Computed values

Mn₂Ni₅Al in Fmmm | r²SCAN | V/N 11.5 Å³ per atom
KSrMnO4 in P212121 | r2SCAN+U | V/N 15.1 Å³ per atom
MgCuAs in P6₃mc | r²SCAN | V/N 16.3 Å³ per atom; vs lab value: MgCuAs (P4/nmm): volume 16.31 Å³/atom (diffraction)
Rh₃Sb₂Te₂ in P2₁/c | r²SCAN | V/N 21.7 Å³ per atom
Pb2ZnSi2O7 in P-421m | r²SCAN | V/N 14.2 Å³ per atom
LiMnScCl6 in P-31c | r2SCAN+U | V/N 21.8 Å³ per atom
Zr₃MnRu₂ in P4/mmm | r²SCAN | V/N 17.5 Å³ per atom
RaGaAtO6 in P312 | r²SCAN | V/N 16.3 Å³ per atom
SrMg₈Ga₄ in I4/mmm | r²SCAN | V/N 21.3 Å³ per atom
K₂InSb in Pbcm | r2SCAN+rVV10 | V/N 34.8 Å³ per atom
C₄₂H₃₀N₂O₂ in P-1 | r2SCAN+rVV10 | V/N 9.3 Å³ per atom
La₄RuSe₃ in P2/c | r2SCAN+rVV10 | V/N 28.4 Å³ per atom
CuC₃N₂H₄Cl₃ in P-1 | r2SCAN+rVV10 | V/N 12.6 Å³ per atom; vs lab value: volume 13.16 Å³/atom (293 K, diffraction)
MgCo₂P₂ in I4/mmm | r²SCAN | V/N 12.7 Å³ per atom
ZrNb₂Te₆ in C2/m | r2SCAN+rVV10 | V/N 28.1 Å³ per atom
Rb₃PuSb₂Te₆ in C2/m | r2SCAN+rVV10 | V/N 37.5 Å³ per atom
NaLiBaGeS4 in I-4 | r²SCAN | V/N 23.7 Å³ per atom
Li₆PoO₆ in R-3m | r²SCAN | V/N 11.1 Å³ per atom
Ta₄Nb₅ in P-3m1 | r²SCAN | V/N 18.0 Å³ per atom
NbV2Si in Cmcm | r²SCAN | V/N 14.6 Å³ per atom
La₂NiPdAs₂ in P-6m2 | r²SCAN | V/N 21.6 Å³ per atom
BaCaGaGe in Amm2 | r²SCAN | V/N 30.8 Å³ per atom
K3TeO4F in P-43m | r²SCAN | V/N 20.2 Å³ per atom
Y₂CuSb₄ in P-4m2 | r2SCAN+rVV10 | V/N 25.0 Å³ per atom
ScZrNiSi2 in C2/m | r²SCAN | V/N 16.0 Å³ per atom
RbNiPuSe₃ in P2₁/m | r2SCAN+rVV10 | V/N 28.7 Å³ per atom
K₃Dy₂ErO₆ in C2/m | r²SCAN | V/N 15.8 Å³ per atom
ZnH₂Se₂O₈ in P2₁/c | r²SCAN | V/N 12.2 Å³ per atom; vs lab value: volume 12.20 Å³/atom (diffraction)
C8H8O4F2 in P-1 | r2SCAN+rVV10 | V/N 8.9 Å³ per atom; vs lab value: volume 9.92 Å³/atom (301 K, diffraction)
Pd8Sn2P in C2/m | r²SCAN | V/N 15.9 Å³ per atom
Ca3Mn2Ir2O12 in P1 | r2SCAN+U | V/N 11.3 Å³ per atom
HgP₂H₄ in Cc | r²SCAN | V/N 18.5 Å³ per atom